## AuCu2Sn (space group #225), lattice fixed to that of Cu2NiSn
optB86b-vdW results
DOS within ~0.2 eV of EF: 0.209 states/eV per atom
mean carrier speed at the Fermi energy: 12.51 10⁵ m/s

## Mg2CdFeO4 (space group P4/mmm), at 10 GPa
DFT (PBE) results
DOS within ~0.2 eV of EF: 0.369 states/eV per atom
spin polarization ratio near the Fermi energy: -69.78 %
maximum local spin moment: 2.514 μB

## AgCu3Ni2Sn2 (space group #38), under 16 GPa
DFT (PBEsol) results
DOS within ~0.2 eV of EF: 0.404 states/eV per atom

## Cd5Sn (space group R32), +1% biaxial strain in the (0001) plane
DFT-LDA results
DOS within ~0.2 eV of EF: 0.406 states/eV per atom

## L12 FeNi3
r2SCAN+rVV10 results
DOS within ~0.2 eV of EF: 0.587 states/eV per atom
spin polarization ratio near the Fermi energy: -57.00 %
maximum local spin moment: 3.144 μB
measured: ordered moment = 3.1 μB (single crystal, for Fe, 300 K, atomically ordered, neutron scattering)

## CaF2-type cobalt disilicide, uniaxial strain ε = +2% along [111]
DFT (PBE) results
DOS within ~0.2 eV of EF: 0.359 states/eV per atom
mean carrier speed at the Fermi energy: 7.150 10⁵ m/s
strain energy: 3.140 meV atom⁻¹
axial stress under uniaxial loading (tensile positive): 4.076 GPa

## ThCr2Si2-type As2BaPd2
r2SCAN meta-GGA results
DOS within ~0.2 eV of EF: 0.436 states/eV per atom

## tungsten dioxide (WO2) (space group #136), lattice fixed to that of SnO2
r2SCAN meta-GGA results
DOS within ~0.2 eV of EF: 0.816 states/eV per atom

## CNNbV (space group #160)
DFT (PBEsol) results
DOS within ~0.2 eV of EF: 0.417 states/eV per atom
mean carrier speed at the Fermi energy: 4.670 10⁵ m/s
Drude ħω_p (rms average over x, y and z): 5.199 eV
ħω_p,ab: 5.709 eV
c-axis Drude plasma frequency: 3.988 eV
bulk resistivity × MFP, directional mean: 9.201 10⁻¹⁶ Ω m²

## Au5Sr (space group #191)
MS2 results
DOS within ~0.2 eV of EF: 0.339 states/eV per atom

## CoVSe4 (space group Cmmm), at 2.5 GPa
DFT-LDA results
DOS within ~0.2 eV of EF: 0.758 states/eV per atom

## CoGeNiSi (space group #4), -1% (010) biaxial strain
r2SCAN+rVV10 results
DOS within ~0.2 eV of EF: 0.445 states/eV per atom

## CrMnP2S6 (space group #5)
DFT-LDA results
remark: doubtful: the average over energy may be far from the value at the Fermi level itself, and can even change the other way
DOS within ~0.2 eV of EF: 0.224 states/eV per atom
spin polarization ratio near the Fermi energy: -90.78 %

## AlCu (space group P-6m2), +2.4% biaxial strain in the (0001) plane
PBEsol+D3(BJ)-ATM results
DOS within ~0.2 eV of EF: 0.255 states/eV per atom
strain energy: 9.941 meV atom⁻¹
direction-averaged in-plane stress σip (positive for tension): 4.888 GPa

## lanthanum hexaboride (LaB6) (space group #221)
DFT (PBEsol) results
DOS within ~0.2 eV of EF: 0.127 states/eV per atom

## ordered CoSi0.25Ge0.75 (space group #6), lattice fixed to that of Pt4SiGe3
r2SCAN meta-GGA results
DOS within ~0.2 eV of EF: 0.778 states/eV per atom

## HfSeTe (space group #186)
PBE+D3(BJ) results
DOS within ~0.2 eV of EF: 0.233 states/eV per atom

## AlNb6Pt (space group #200)
DFT (PBEsol) results
DOS within ~0.2 eV of EF: 1.388 states/eV per atom

## Cr3PSn (space group #113)
DFT (PBEsol) results
remark: doubtful
DOS within ~0.2 eV of EF: 0.643 states/eV per atom
spin polarization ratio near the Fermi energy: 34.37 %
maximum local spin moment: 2.105 μB

## Al4CoRh (space group #166)
DFT-LDA results
DOS within ~0.2 eV of EF: 0.501 states/eV per atom

## EuSnN2 (space group P3m1), -1% biaxial strain in the (10-10) plane
DFT (PBE) results
DOS within ~0.2 eV of EF: 1.093 states/eV per atom
mean carrier speed at the Fermi energy: 0.872 10⁵ m/s
spin polarization ratio near the Fermi energy: 88.47 %
maximum local spin moment: 6.332 μB
strain energy: 1.256 meV atom⁻¹
direction-averaged in-plane stress σip (positive for tension): -1.033 GPa

## AuAg2CuIn (space group R3m)
WC results
DOS within ~0.2 eV of EF: 0.292 states/eV per atom

## BiO3Ru (space group #161)
WC results
DOS within ~0.2 eV of EF: 0.622 states/eV per atom

## Hg2Li4NiSn (space group #160), uniaxial strain ε = -0.8% along [0001]
r2SCAN meta-GGA results
DOS within ~0.2 eV of EF: 0.317 states/eV per atom
strain energy: 0.425 meV atom⁻¹
axial stress under uniaxial loading (tensile positive): -0.649 GPa

## GePd2Pt4Si2 (space group #71), uniaxial strain ε = +3% along [010]
DFT (PBEsol) results
DOS within ~0.2 eV of EF: 0.322 states/eV per atom
strain energy: 5.549 meV atom⁻¹
axial stress under uniaxial loading (tensile positive): 3.762 GPa

## CuNi2Sn (space group #225)
WC results
DOS within ~0.2 eV of EF: 0.567 states/eV per atom
mean carrier speed at the Fermi energy: 6.013 10⁵ m/s

## GeNiPtSi (space group #31), +1.6% (100) biaxial strain
SCAN results
DOS within ~0.2 eV of EF: 0.311 states/eV per atom

## barium iron niobate (Ba2FeNbO6) (space group #123), +3% (001) biaxial strain
revPBE results
DOS within ~0.2 eV of EF: 0.202 states/eV per atom
spin polarization ratio near the Fermi energy: -43.92 %
maximum local spin moment: 3.757 μB

## Co (space group Fm-3m)
WC results
DOS within ~0.2 eV of EF: 1.188 states/eV per atom
mean carrier speed at the Fermi energy: 3.683 10⁵ m/s
spin polarization ratio near the Fermi energy: -73.51 %
maximum local spin moment: 1.666 μB
elastic modulus C11: 326.8 GPa
elastic modulus C12: 192.6 GPa
measured: C11 = 225 GPa (298 K), C12 = 160 GPa (298 K); Co (cubic close-packed (fcc), nanocrystalline, Fm-3m): ordered moment = 1.8 μB (film, 21.6 nm, for Co, 300 K, SQUID magnetometry)

## PbSiSn2 (space group #25)
DFT (PBE) results
remark: doubtful
DOS within ~0.2 eV of EF: 0.131 states/eV per atom

## NaS (space group Pm-3m)
TPSS results
DOS within ~0.2 eV of EF: 0.881 states/eV per atom
mean carrier speed at the Fermi energy: 5.049 10⁵ m/s

## α-molybdenum disilicide (space group #139)
DFT (PBE) results
DOS within ~0.2 eV of EF: 0.086 states/eV per atom
GH: 179.6 GPa
Young's modulus (Voigt–Reuss–Hill average): 417.2 GPa
energy relative to the P6222 phase: -27.04 meV atom⁻¹
measured: shear modulus = 164.8 GPa (tetragonal, about 95% dense, 5.991 g/cc), Young's modulus = 420 GPa